Computed values

formula & space group & system & method & result & experiment \\
\hline
ordered AlTe₀.₅Se₀.₅ & Fmmm & - & PBE & theoretical density 4.134 g cm⁻³; ⟨d_NN⟩ 2.675 Å; a-axis length 6.398 Å; b 11.34 Å; lattice constant c 11.54 Å; average distance from the Al site to its first coordination shell 3.122 Å & - \\
ordered Ti₀.₅Zr₀.₅O₂ & P4̄m2 & - & PBEsol & theoretical density 5.403 g cm⁻³; ⟨d_NN⟩ 1.986 Å; a-axis length 3.483 Å; lattice constant c 5.146 Å; ⟨d_NN⟩ (Ti site, 4-fold coordination) 1.957 Å & Ti0.5Zr0.5O2 (orthorhombic, Pbcn): density = 5.06 g/cm³ \\
B₄Al₄N₅P₃ & Pm & - & PBE & theoretical density 3.226 g cm⁻³; ⟨d_NN⟩ 1.783 Å; a-axis length 4.102 Å; b 2.736 Å; lattice constant c 14.40 Å; ∠(a, c) of the conventional cell 90.86 degrees & - \\
Ti2SSe3 & P3m1 & - & PBE+D3(BJ) & theoretical density 4.942 g cm⁻³; ⟨d_NN⟩ 2.514 Å; a-axis length 3.414 Å; lattice constant c 12.14 Å; ⟨d_NN⟩ (Ti site, 6-fold coordination) 2.528 Å & - \\
BiSb & Fm3̄m & - & r2SCAN & theoretical density 8.562 g cm⁻³; ⟨d_NN⟩ 3.177 Å; a-axis length 6.354 Å; shortest interatomic distance involving Bi 3.177 Å & BiSb (R-3m): density = 8.392 g/cm³ (284.15 K, specific gravity of Bi-Sb alloy) \\
Cr₅VC₄ & P3̄m1 & - & PBEsol & theoretical density 6.308 g cm⁻³; ⟨d_NN⟩ 1.947 Å; a-axis length 2.875 Å; lattice constant c 13.21 Å; average distance from the Cr site to its first coordination shell 1.963 Å & - \\
Nb & - & +2% (001) biaxial strain & PBEsol & theoretical density 8.676 g cm⁻³; ⟨d_NN⟩ 2.849 Å; d_min(Nb–first shell) 2.849 Å; first-shell Nb bond distance (max.) 2.849 Å; (001) out-of-plane strain -2.282 % & unstrained Nb (cubic, Im-3m): density = 8.57 g/cm³ (298 K) \\
Cd3BeSe3Te & P3m1 & - & PBEsol & theoretical density 5.531 g cm⁻³; ⟨d_NN⟩ 2.507 Å; a-axis length 4.202 Å; lattice constant c 13.95 Å; ⟨d_NN⟩ (Be site, 4-fold coordination) 2.459 Å & - \\
W₂Nb₃ & Fmmm & - & r2SCAN & theoretical density 12.60 g cm⁻³; ⟨d_NN⟩ 2.755 Å; a-axis length 3.224 Å; b 4.563 Å; lattice constant c 23.17 Å; ⟨d_NN⟩ (Nb site, 8-fold coordination) 2.834 Å & - \\
AgRu₃ & Pm3̄m & - & PBEsol & theoretical density 12.10 g cm⁻³; ⟨d_NN⟩ 2.712 Å; a-axis length 3.835 Å; ⟨d_NN⟩ (Ag site, 12-fold coordination) 2.712 Å & - \\
Ge & P4₃2₁2 & - & PBE & theoretical density 5.597 g cm⁻³; ⟨d_NN⟩ 2.521 Å; a-axis length 6.025 Å; lattice constant c 7.123 Å; shortest interatomic distance involving Ge 2.521 Å & density = 5.88 g/cm³ (γ, tP12, metastable, decompressed from high pressure), a = 5.93, c = 6.98 Å (γ-Ge, tetragonal, decompressed from β-Ge) \\
CeVO₃ & Pm3̄m & - & PBEsol & theoretical density 7.170 g cm⁻³; ⟨d_NN⟩ 2.064 Å; a-axis length 3.811 Å; ⟨d_NN⟩ (Ce site, 12-fold coordination) 2.695 Å & a = 3.9 Å (diffraction); CeVO3 (perovskite, Pnma): density = 6.69 g/cm³ (from unit-cell volume) \\
NbZrGe2O8 & P-4m2 & - & PBEsol & theoretical density 6.018 g cm⁻³; ⟨d_NN⟩ 1.947 Å; a-axis length 3.460 Å; lattice constant c 10.54 Å; ⟨d_NN⟩ (Ge site, 4-fold coordination) 1.947 Å & - \\
Ca3PBi & P-6m2 & - & PBE & theoretical density 3.252 g cm⁻³; ⟨d_NN⟩ 2.903 Å; a-axis length 4.853 Å; lattice constant c 9.018 Å; average distance from the Ca site to its first coordination shell 2.810 Å & - \\
wurtzite GaP & - & - & PBEsol & theoretical density 4.163 g cm⁻³; ⟨d_NN⟩ 2.352 Å; a-axis length 3.832 Å; lattice constant c 6.316 Å; ⟨d_NN⟩ (Ga site, 4-fold coordination) 2.354 Å & GaP (P63mc): a = 3.842, c = 6.335 Å (nanostructure, synchrotron X-ray diffraction); GaP (zinc blende, F-43m): density = 4.1 g/cm³ (direct measurement) \\
KO & P-62m & - & PBEsol & theoretical density 2.577 g cm⁻³; ⟨d_NN⟩ 2.074 Å; a-axis length 6.994 Å; lattice constant c 5.029 Å; ⟨d_NN⟩ (K site, 6-fold coordination) 2.706 Å & KO (Cmce): density = 2.4 g/cm³ \\
Mn3CoNi4 & Cmmm & - & PBE & theoretical density 7.973 g cm⁻³; ⟨d_NN⟩ 2.509 Å; a-axis length 5.296 Å; b 13.55 Å; lattice constant c 2.661 Å; ⟨d_NN⟩ (Co site, 12-fold coordination) 2.548 Å & - \\
antiperovskite La₃AlN & - & - & PBEsol & theoretical density 5.980 g cm⁻³; ⟨d_NN⟩ 2.722 Å; a-axis length 5.028 Å; ⟨d_NN⟩ (La site, 2-fold coordination) 2.514 Å & a = 5.095 Å (X-ray powder diffraction) \\
TaWO₄ & Cmmm & - & PBEsol & theoretical density 10.45 g cm⁻³; ⟨d_NN⟩ 1.992 Å; a-axis length 7.008 Å; b 7.053 Å; lattice constant c 2.756 Å; ⟨d_NN⟩ (Ta site, 6-fold coordination) 2.045 Å & - \\
AlAgSTe & Pmm2 & - & r2SCAN & theoretical density 4.803 g cm⁻³; ⟨d_NN⟩ 2.538 Å; a-axis length 4.008 Å; b 4.324 Å; ⟨d_NN⟩ (Al site, 2-fold coordination) 2.449 Å & - \\
Al8P3As2Sb3 & P3m1 & - & PBE & theoretical density 3.444 g cm⁻³; ⟨d_NN⟩ 2.482 Å; a-axis length 4.112 Å; lattice constant c 27.14 Å; ⟨d_NN⟩ (Al site, 4-fold coordination) 2.530 Å & - \\
Sc₂Al₂As₃N & I4/mmm & - & PBEsol & theoretical density 4.615 g cm⁻³; ⟨d_NN⟩ 2.320 Å; a-axis length 5.050 Å; lattice constant c 10.80 Å; average distance from the Al site to its first coordination shell 1.893 Å & - \\
rutile MnF₂ & P4₂/mnm & - & PBEsol & theoretical density 3.938 g cm⁻³; ⟨d_NN⟩ 2.093 Å; a-axis length 4.878 Å; lattice constant c 3.294 Å; ⟨d_NN⟩ (Mn site, 6-fold coordination) 2.120 Å & density = 3980 kg/m³ (tetragonal, 298 K), a = 4.87, c = 3.31 Å (tetragonal) \\
Fe₂CoNi & Cmcm & - & PBEsol & theoretical density 8.710 g cm⁻³; ⟨d_NN⟩ 2.388 Å; a-axis length 5.255 Å; b 8.215 Å; lattice constant c 4.051 Å; ⟨d_NN⟩ (Ni site, 14-fold coordination) 2.610 Å & - \\